First-principles data

We ran r2SCAN meta-GGA on SrNiIn4 [Cmcm] and found that its formation energy per atom is -0.4 eV/atom. We ran r2SCAN meta-GGA on rhombohedral YOF [R-3m] and found that its formation energy per atom is -4.2 eV/atom. In experiments on YOF (R-3m), the formation enthalpy is -1235 kJ/mol (powder, 298 K, oxide melt drop solution calorimetry).